revTPSS predicts that InCs₂Sb in P2₁/m, #11 (-0.5% uniaxial strain parallel to [010]) has a computed energy band gap of 0.4 eV.
LDA gives PbCdSe2 in P63mc (-3% uniaxial strain along [11-20]) a computed energy band gap of 0.9 eV.
WC gives Ni₄BPb in P4/mmm, #123 a computed energy band gap of 0.0 eV.
r2SCAN gives CuFe₂Ba₃O₈ in Pmmm, #47 (at the lattice parameters of Sr₃Fe₂CuO₈) a computed energy band gap of 0.0 eV.
HSE06 gives Ga₆C₃N₂ in R3̄m, #166 (remark: doubtful) a computed energy band gap of 0.3 eV.
HSE06 predicts that Ti2ZrSe5Te in P3m1 (-3% biaxial strain in the (0001) plane) has a computed energy band gap of 0.0 eV.
Measurements on unstrained InNi3 (P63/mmc) find a band gap of 0 eV (a metal, no gap). optB86b-vdW predicts that InNi₃ in Pm3̄m, #221 (applied [001]–[110] shear of +1.5%) has a computed energy band gap of 0.0 eV.
HSE06 gives ordered MgS₀.₅Se₀.₂₅Te₀.₂₅ in P4/mmm, #123 a computed energy band gap of 2.2 eV.
HSE06 predicts that BiSrSeS in R3m, #160 has a computed energy band gap of 0.0 eV.
HSE06+D3 predicts that BF2 in P21/c (at 2 GPa) has a computed energy band gap of 6.8 eV.
PBEsol predicts that Ga₄Au₃AgO₈ in R3̄m, #166 (at the lattice parameters of AgAu₃In₄O₈) has a computed energy band gap of 0.0 eV.
HSE06+SOC gives Ge8H24N6NiO4 in P-1 a computed energy band gap of 3.7 eV.
SCAN0 gives AlBrI₂ in P1̄, #2 (at p = 8 GPa) a computed energy band gap of 2.4 eV.
In the lab, GaS (P63/mmc) shows a band gap of 2.5 eV. HSE06+D3 gives β-gallium monosulfide in P6₃/mmc, #194 a computed energy band gap of 2.5 eV.
rVV10 gives Ba3Sn2GeF18 in R32 a computed energy band gap of 5.4 eV.
r2SCAN0 predicts that Ga₂CaSr₂P₄ in P1, #1 (+1.5% uniaxial strain parallel to [100]) has a computed energy band gap of 2.7 eV.
r2SCAN gives HfSi₅N₈ in I4̄, #82 (+3% (001) biaxial strain, out-of-plane dimension fixed) a computed energy band gap of 3.6 eV.
In experiments on ZnGeP2 (chalcopyrite, I-42d), the band gap is 2.2 eV (298 K). GW (G0W0@PBEsol) gives ZnGeP₂ (zinc germanium diphosphide) in Aem2, #39 a computed energy band gap of 0.8 eV.
HSE06 gives Ga5AlAs4Sb2 in P3m1 a computed energy band gap of 0.4 eV.
MS0 gives Al₈Cu in I4/mmm, #139 a computed energy band gap of 0.0 eV.
HSE06 gives NiPt₂Si₃ in R3m, #160 (-2% isotropic strain within the (112̄0) plane) a computed energy band gap of 0.0 eV.
HSE12s gives Li₈AuCu in I4₁/a, #88 (-1% isotropic strain within the (001) plane) a computed energy band gap of 0.0 eV.
HSE06 gives Cu₄Pt₃ in R3m, #160 (-1% isotropic strain within the (0001) plane) a computed energy band gap of 0.0 eV.
HSE06 gives PbGe₈Si₃ in P3m1, #156 a computed energy band gap of 0.0 eV.